First-principles data

Calculations on Hf5NbC6 (C2/m) with PBE yield an electronic density of states near the Fermi level (within about 0.4 eV) of 0.185 states/eV per atom. Calculations on a sheet of HfVSe4 (+1% biaxial strain in its plane) with PBEsol yield a calculated energy gap of 0.00 eV. With PBEsol, we obtain for 4H-elemental silver an electronic density of states near the Fermi level (within about 0.2 eV) of 0.274 states/eV per atom and a mean Fermi velocity ⟨v_F⟩ of 13.48 10⁵ m/s. With LDA, we obtain for ordered Zn0.5Cd0.5S0.5Se0.5 (R3m) an electron band mass of 0.10 m₀. Calculations on 4H-germanium carbide (-1% biaxial strain in the (0001) plane) with MACE-MPA-0 (machine-learned potential) yield a lowest zone-center optical phonon frequency (negative if imaginary) of 105.9 cm^-1. Calculations on ordered Cd0.5Zn0.5Se0.5Te0.5 (R3m) (-3.6% biaxial strain in the (10-10) plane) with HSE06+D3(BJ)-ATM yield a calculated minimum vertical band gap of 1.501 eV. Calculations on VTaN2 (P-6) (+1.5% uniaxial strain along [1-100]) with r2SCAN yield a calculated energy gap of 0.00 eV. Calculations on alpha-aluminium arsenate with PBE+D3(BJ) (remark: without LO-TO splitting) yield a highest optical phonon frequency at Γ of 944 cm^-1. With HSEsol, we obtain for aluminium tantalate (Cmc2_1) a calculated energy gap of 4.77 eV. With PET-OMat-S (machine-learned potential), we obtain for AlGaInN3 (P6_3mc) a C44 of 73.77 GPa, a Hill-averaged Poisson ratio of 0.263, an empirical-model Hv of 13.02 GPa, a longitudinal sound velocity v_l (polycrystalline) of 6.976 km s⁻¹, a v_t (polycrystal) of 3.958 km s⁻¹ and a Θ_D (elastic) of 560.8 K. With SCAN, we obtain for Au2SbAsO8 (C2) a calculated energy gap of 2.25 eV. With PBEsol, we obtain for Al2GaPAs2 (P3m1) (+2% biaxial strain in the (0001) plane) a lowest zone-center optical phonon frequency (negative if imaginary) of 62.27 cm^-1. With LDA, we obtain for a two-dimensional structure of molybdenum(IV) sulfide an average two-dimensional elastic modulus E_2D of 138.6 N/m. Calculations on fluorite hafnium dioxide (at 3 GPa) with HSE06 yield a calculated minimum vertical band gap of 5.445 eV. Experiment gives HfO2 (phase not stated) at ambient pressure a smallest direct gap of 5.9 eV. Calculations on zirconium oxide (Pca2_1) with r2SCAN yield an E_f of -3.73 eV/atom. In the lab, ZrO2 (monoclinic, P21/c) shows a formation enthalpy of -1101 kJ/mol, or -3.804 eV/atom. Calculations on CrMgPCl (R3m) with LDA yield an electronic density of states near the Fermi level (within about 0.2 eV) of 0.423 states/eV per atom, a mean Fermi velocity ⟨v_F⟩ of 2.501 10⁵ m/s, an electron spin polarization in an energy window around E_F of 61.56 % and a largest atomic spin magnetic moment of 3.771 μ_B. Calculations on cesium strontium bromide (P1) (at 4 GPa) with PBE+D3(BJ) yield a calculated energy gap of 4.55 eV. Calculations on titania (P3_221) (+1.6% uniaxial strain along [1-100], other dimensions held) with HSE06 yield a calculated energy gap of 4.96 eV. As measured, unstrained TiO2 (anatase, I41/amd) has a band gap of 3.18 eV. Calculations on wurtzite GaP (P63mc) with r2SCAN yield a V/N of 20.2 A^3/atom. In experiments on GaP (F-43m), the volume is 20.24 Å³/atom (diffraction). Calculations on ordered AlAs0.5Sb0.5 (R3m) with PBE (remark: without LO-TO splitting) yield a highest optical phonon frequency at Γ of 346 cm^-1. Calculations on SnSSe (P-3m1) (-0.8% biaxial strain in the (0001) plane) with LDA yield a calculated minimum vertical band gap of 1.046 eV. With EAM (force field), we obtain for NiCo5Fe2 (P4/mmm) a lowest zone-center optical phonon frequency (negative if imaginary) of 79.53 cm^-1. With PBEsol, we obtain for Re4As6S3 (R3m) (remark: doubtful) an electronic density of states near the Fermi level (within about 0.4 eV) of 0.098 states/eV per atom. Calculations on rock salt scandium mononitride (Fm-3m) with LDA (VWN) yield an electronic density of states near the Fermi level (within about 0.2 eV) of 0.031 states/eV per atom. With LDA, we obtain for ordered MoS1.5Se0.5 (P-3m1) (P-3m1 order with 20% unlike pairs) (remark: doubtful: it includes the strain energy of another functional's geometry) an E − E(P3m1 ordering) of 0.768 meV per atom. With HSE06@PBE, we obtain for ordered Sn0.5Si0.5O2 (C2) (+1% uniaxial strain along [001]) a calculated minimum vertical band gap of 4.835 eV. Calculations on a two-dimensional structure of chromium trichloride with revTPSS yield an electron affinity of 4.82 eV. Calculations on cubic perovskite potassium trifluoronickelate (+1.5% biaxial strain in the (001) plane, other dimensions held) with r2SCAN (remark: not the ground state) yield a net spin moment of 0.40 μ_B/atom. With PBE, we obtain for germanium oxide (Pccn) a V/N of 16.7 A^3/atom. In the lab, GeO2 (P42/mnm) shows a volume of 9.26 Å³/atom (diffraction). With PBE, we obtain for lead zirconium oxide (Pm-3m) a calculated energy gap of 2.33 eV. With PET-OMat-S (machine-learned potential), we obtain for Ca2Hf2SiCl5 (Immm) a V/N of 23.7 A^3/atom. Calculations on CdMgPI (P3m1) (-1% biaxial strain in the (0001) plane) with LDA yield a strain energy per atom of 2.169 meV per atom and a mean in-plane stress (negative in compression) of -1.159 GPa.